Within DFT (r2SCAN), MgZr3O (Cmcm) is found to have an atomic volume of 18.5 Å³ per atom.
CsLaNb2O7 (P4/mmm) was studied in r2SCAN+rVV10, where its atomic volume equals 15.5 Å³ per atom. Experimentally, it has a volume of 15.49 Å³/atom (296 K, diffraction).
inverse spinel Mg2SnO4 (Imma) was studied in DFT (r2SCAN), where its atomic volume equals 11.5 Å³ per atom.
Within hybrid DFT (HSE06), Ga2Al4O9 (P-3c1) is found to have an atomic volume of 8.8 Å³ per atom.
SrSc2S4 (Pnma) was studied in DFT (r2SCAN), where its atomic volume equals 21.7 Å³ per atom. When it is measured, the volume is 21.44 Å³/atom (diffraction).
In4AsTe3 (I4/mmm) was studied in r2SCAN+rVV10, where its atomic volume equals 27.8 Å³ per atom.
Within r2SCAN+U, ludwigite-type Ni2AlO2(BO3) is found to have an atomic volume of 8.9 Å³ per atom.
Within DFT (r2SCAN), Sm5Pt2Te2 (Cmcm) is found to have an atomic volume of 27.8 Å³ per atom.